{"compound": "CaMg₄Ge₃", "space_group": "P4/mmm, no. 123", "method": "r2SCAN", "lattice parameter along the a axis [Å]": 4.462, "c-axis lattice parameter [Å]": 8.764, "crystallographic density Dx [g/cm^3]": 3.380, "average nearest-neighbor distance [Å]": 2.745, "average bond length from Ca to its 16 closest atoms [Å]": 3.479}
{"compound": "Ti4VGa3", "space_group": "I4/mmm", "method": "r2SCAN", "lattice parameter along the a axis [Å]": 4.380, "c-axis lattice parameter [Å]": 12.79}
{"compound": "chalcopyrite zinc tin diphosphide", "space_group": "I-42d, no. 122", "system": "Bi_P defect, 6.25% Bi", "method": "HSE06", "lattice parameter along the a axis [Å]": 5.717, "c-axis lattice parameter [Å]": 11.44, "mean dopant–neighbour distance over the 4 closest atoms [Å]": 2.722, "ΔV_atom/V_atom [%]": 2.705}
{"compound": "iron difluoride", "space_group": "Pa-3, no. 205", "system": "Cu_Fe defect, 1 in 16", "method": "r2SCAN", "lattice parameter along the a axis [Å]": 5.104, "mean dopant–neighbour distance over the 6 closest atoms [Å]": 2.186, "ΔV_atom/V_atom [%]": 0.693}
{"compound": "L12 Ag₃In", "system": "Si_In defect, 1 in 8", "method": "r2SCAN", "lattice parameter along the a axis [Å]": 4.171, "mean dopant–neighbour distance over the 12 closest atoms [Å]": 2.898, "ΔV_atom/V_atom [%]": -1.018}
{"compound": "TiRh₅Ga₄", "space_group": "P4/mmm, no. 123", "method": "r2SCAN", "lattice parameter along the a axis [Å]": 2.952, "c-axis lattice parameter [Å]": 15.81, "crystallographic density Dx [g/cm^3]": 10.14, "average nearest-neighbor distance [Å]": 2.596, "shortest interatomic distance d_min [Å]": 2.575}
{"compound": "Th3P4-type Gd₃S₄", "method": "PBEsol", "lattice parameter along the a axis [Å]": 8.286, "measured": "a = 8.37 Å (polycrystal, 295 K, powder X-ray diffraction)"}
{"compound": "MgCd₅S₂Se₄", "space_group": "R3, no. 146", "system": "As_Se defect (next to 3 Cd and 1 Mg), 1 in 8", "method": "HSE06", "lattice parameter along the a axis [Å]": 7.400, "c-axis lattice parameter [Å]": 20.75, "mean dopant–neighbour distance over the 4 closest atoms [Å]": 2.642, "ΔV_atom/V_atom [%]": 0.081}
{"compound": "Ga2SSeTe", "space_group": "Cc", "system": "As substituting for Se, 1 in 6", "method": "r2SCAN", "lattice parameter along the a axis [Å]": 11.81, "b-axis lattice constant [Å]": 6.885, "c-axis lattice parameter [Å]": 7.701, "mean dopant–neighbour distance over the 3 closest atoms [Å]": 2.438, "ΔV_atom/V_atom [%]": -0.663}
{"compound": "La6Pd9Au3Si2Sb10", "space_group": "C222", "system": "close pair", "method": "r2SCAN", "lattice parameter along the a axis [Å]": 6.612, "b-axis lattice constant [Å]": 19.63, "c-axis lattice parameter [Å]": 10.44, "closest separation of the Si atom pair [Å]": 3.306}
{"compound": "ordered WSe₁.₅Te₀.₅", "space_group": "Pmm2, no. 25", "system": "Sb_Te defect, 1 in 4", "method": "r2SCAN+rVV10", "lattice parameter along the a axis [Å]": 3.354, "b-axis lattice constant [Å]": 13.66, "c-axis lattice parameter [Å]": 5.759, "mean dopant–neighbour distance over the 3 closest atoms [Å]": 2.752, "ΔV_atom/V_atom [%]": 0.046}
{"compound": "α-PbO2-type germanium(IV) oxide", "space_group": "Pbcn, no. 60", "system": "Ni_Ge defect, 1 in 8", "method": "r2SCAN", "lattice parameter along the a axis [Å]": 4.296, "b-axis lattice constant [Å]": 5.311, "c-axis lattice parameter [Å]": 4.768, "mean dopant–neighbour distance over the 6 closest atoms [Å]": 1.878, "ΔV_atom/V_atom [%]": -0.676}
{"compound": "In₂GaAl₃As₆", "space_group": "P1, no. 1", "system": "Tl_Al defect (site 2 of 3), 1 in 12", "method": "r2SCAN", "lattice parameter along the a axis [Å]": 4.122, "b-axis lattice constant [Å]": 8.251, "c-axis lattice parameter [Å]": 9.239, "mean dopant–neighbour distance over the 4 closest atoms [Å]": 2.667, "ΔV_atom/V_atom [%]": 1.194}
{"compound": "delafossite ScCuO2", "space_group": "R-3m", "system": "Mn substituting for Sc, 1 in 13", "method": "r2SCAN", "lattice parameter along the a axis [Å]": 3.202, "c-axis lattice parameter [Å]": 17.04, "mean dopant–neighbour distance over the 6 closest atoms [Å]": 2.064, "ΔV_atom/V_atom [%]": -0.793}
{"compound": "2H-WS2", "space_group": "P63/mmc", "system": "Y substituting for W, 1 in 8", "method": "r2SCAN+D3(BJ)", "lattice parameter along the a axis [Å]": 3.250, "c-axis lattice parameter [Å]": 12.29, "mean dopant–neighbour distance over the 6 closest atoms [Å]": 2.577, "ΔV_atom/V_atom [%]": 4.200}
{"compound": "W₂MoS₅Te", "space_group": "P3m1, no. 156", "system": "P_S defect (site 2 of 5), 1 in 20", "method": "r2SCAN+D3(BJ)", "lattice parameter along the a axis [Å]": 3.238, "c-axis lattice parameter [Å]": 18.73, "mean dopant–neighbour distance over the 3 closest atoms [Å]": 2.427, "ΔV_atom/V_atom [%]": -0.887}
{"compound": "Ir3Ni4", "space_group": "I4/mmm", "method": "PBEsol", "lattice parameter along the a axis [Å]": 2.653, "c-axis lattice parameter [Å]": 23.98, "crystallographic density Dx [g/cm^3]": 15.96, "average nearest-neighbor distance [Å]": 2.501, "average bond length from Ni to its 12 closest atoms [Å]": 2.555}
{"compound": "Li7TaO6", "space_group": "R3", "system": "Sn substituting for Li (site 1 of 3), 1 in 14", "method": "r2SCAN", "lattice parameter along the a axis [Å]": 5.878, "c-axis lattice parameter [Å]": 14.44, "mean dopant–neighbour distance over the 3 closest atoms [Å]": 2.198, "ΔV_atom/V_atom [%]": 12.75}
{"compound": "Zr2AuAg", "space_group": "I4/mmm", "method": "r2SCAN", "lattice parameter along the a axis [Å]": 4.303, "c-axis lattice parameter [Å]": 8.424, "crystallographic density Dx [g/cm^3]": 10.38, "average nearest-neighbor distance [Å]": 3.010, "shortest interatomic distance d_min [Å]": 3.010}
{"compound": "Sc₃RhAl₃Si₂", "space_group": "P-62m, no. 189", "system": "Zn_Al defect, 1 in 9", "method": "r2SCAN", "lattice parameter along the a axis [Å]": 6.576, "c-axis lattice parameter [Å]": 4.066, "mean dopant–neighbour distance over the 12 closest atoms [Å]": 2.860, "ΔV_atom/V_atom [%]": -0.276}
{"compound": "scheelite-type zirconium(IV) silicate", "system": "Cr_Zr defect, 1 in 8", "method": "r2SCAN", "lattice parameter along the a axis [Å]": 4.718, "c-axis lattice parameter [Å]": 10.52, "mean dopant–neighbour distance over the 8 closest atoms [Å]": 2.164, "ΔV_atom/V_atom [%]": -1.025}
{"compound": "Mn₃CoAl₄", "space_group": "P4/mmm, no. 123", "system": "Ge_Al defect (12-fold site), 1 in 16", "method": "r2SCAN", "lattice parameter along the a axis [Å]": 2.748, "c-axis lattice parameter [Å]": 13.68, "mean dopant–neighbour distance over the 12 closest atoms [Å]": 2.678, "ΔV_atom/V_atom [%]": 0.050}
{"compound": "Cu5P2", "space_group": "Ibam", "method": "r2SCAN", "lattice parameter along the a axis [Å]": 5.749, "b-axis lattice constant [Å]": 11.22, "c-axis lattice parameter [Å]": 5.374, "crystallographic density Dx [g/cm^3]": 7.274, "average nearest-neighbor distance [Å]": 2.353, "shortest interatomic distance d_min [Å]": 2.320}
{"compound": "ordered In₀.₈₇₅Ga₀.₁₂₅Se₀.₆₂₅S₀.₃₇₅", "space_group": "Pm, no. 6", "method": "r2SCAN+D3(BJ)", "lattice parameter along the a axis [Å]": 9.497, "b-axis lattice constant [Å]": 3.927, "c-axis lattice parameter [Å]": 12.29, "crystallographic density Dx [g/cm^3]": 5.091, "average nearest-neighbor distance [Å]": 2.542, "interaxial angle β in the conventional cell [degrees]": 103.8}